Simulation summary

HISS predicts that ZnHgSi2P4 (space group I-4, tetragonal) (remark: doubtful) has an electron effective mass of 0.36 m_e.
QSGW gives cubic Hf3N4 (space group I-43d) (+3% biaxial strain in the (110) plane) a calculated band gap of 2.03 eV. Experimentally, unstrained Hf3N4 (cubic Th3P4 type, I-43d) has a band gap of 1.8 eV (nearly direct; spectroscopy combined with theory, soft X-ray spectroscopy).
PBEsol+SOC predicts that alpha-Co (space group P63/mmc, hexagonal) (spins parallel) has a magnetic moment of 1.52 μB/atom. Measurements on Co (hcp, P63/mmc) find a saturation moment per atom of 1.715 μB (0 K).
rVV10 predicts that CCl3F3Si (space group C2/m, monoclinic) has an electron effective mass of 1.98 m_e.
HSE06 gives CsCl-type BaS (at 1.5 GPa) an electron effective mass of 0.37 m_e.
PBEsol+D3 predicts that 3R-CuGaO2 (+3.38% shear strain between [1-100] and [0001]) has an electron effective mass of 0.44 m_e.
rVV10 gives C2H18CdN2O12S2 (space group P-1, triclinic) a lattice constant a of 6.946 Å, a lattice constant b of 7.255 Å, a lattice constant c of 7.406 Å, a density of 2.174 g/cm³, a mean distance to the nearest neighbour of 1.195 Å and a shortest distance from Cd to its first shell of neighbours of 2.313 Å. Measurements on it find a = 6.911, b = 7.306, c = 7.363 Å (single crystal, 293 K, single-crystal X-ray diffraction, on the paper's own axes).
r2SCAN gives HfW2C2 (space group R-3m, rhombohedral) a formation energy of -0.47 eV/atom.
rev-vdW-DF2 predicts that SnSSe (space group P63mc, hexagonal) (remark: without LO-TO splitting) has a highest zone-center phonon of 310 cm-1.
HSE06 predicts that K2Au2TiSe4 (space group C222, orthorhombic) has a calculated band gap of 1.58 eV.
PET-OMat-S (machine-learned potential) predicts that Ni2AuSn2 (space group P3m1, trigonal) has an elastic constant C44 of 31.70 GPa, a Poisson's ratio (Hill average) of 0.369, a longitudinal speed of sound in a polycrystal of 3.890 km/s, a transverse speed of sound in a polycrystal of 1.770 km/s and an elastic Debye temperature of 229.2 K.
HISS+SOC gives Nb2SSeTe2 (space group P3m1, trigonal) (+0.5% biaxial strain in the (0001) plane) a calculated band gap of 0.00 eV.
r2SCAN predicts that HfSnO4 (space group Pmn21, orthorhombic) (+1% uniaxial strain along [001]) has a calculated band gap of 3.03 eV.
PBEsol predicts that La2InTe (space group R-3m, rhombohedral) (R-3m order) has a lattice constant a of 4.351 Å, a lattice constant c of 24.34 Å, a density of 6.496 g/cm³ and a mean distance to the nearest neighbour of 3.211 Å.
r2SCAN gives Bi6S2Te7 (space group C2/m, monoclinic) a lattice constant a of 21.63 Å, a lattice constant b of 4.337 Å, a lattice constant c of 14.56 Å, a density of 7.033 g/cm³, a mean distance to the nearest neighbour of 2.968 Å and a β of the conventional cell of 130.1 °.
PBEsol+D3(BJ) predicts that Cu2CdSiTe4 (space group Fmm2) has a calculated band gap of 0.46 eV.